DFT results

We ran r2SCAN meta-GGA on a dilute Ge solute in Zr2Al3C4 in P63/mmc and found that its heat of solution of Ge on C's site is 1.80 eV, its heat of solution of Ge on C's site at saturation is 1.87 eV and its change of volume by one atom of Ge on C's site is 15.1 Å³.

When CaPt5As in R-3 is calculated with RPBE, the adsorption energy of H less that of O by RPBE is -1.24 eV.

Experiment gives Ca2Bi (I4/mmm) a volume of 30.71 Å³/atom (diffraction). When Ca₂Bi in I4/mmm is calculated with r2SCAN meta-GGA, the volume is 33.0 Å³ per atom.

We ran r2SCANh on Bi8Cd16NbSb7O48 in R3 and found that its theoretical band gap with spin-orbit coupling is 3.02 eV, its density is 7.85 g/cm³ and its energy above competing phases is 34 meV/atom.

When SnSe (Pnma) is measured, the density is 6.18 g/cm³ (orthorhombic) and the cohesive energy is 619 kJ/mol (heats of formation). We ran r2SCAN+rVV10 on alpha-SnSe and found that its density is 6.04 g/cm³, its energy above competing phases is -91 meV/atom and its cohesive energy is 3.56 eV/atom.

We ran r2SCAN meta-GGA on the CaMn₄Al₈ (100) surface in I4/mmm and found that its surface energy is 1.34 J/m².

We ran r2SCAN meta-GGA on the (10-10) surface of Hf4AlC2N in P63/mmc and found that its surface energy is 1.92 J/m².

We ran r2SCAN+rVV10 on TiSn₂O₆ in P4̄2₁m and found that its density is 6.14 g/cm³, its energy above competing phases is 29 meV/atom and its cohesive energy is 5.62 eV/atom.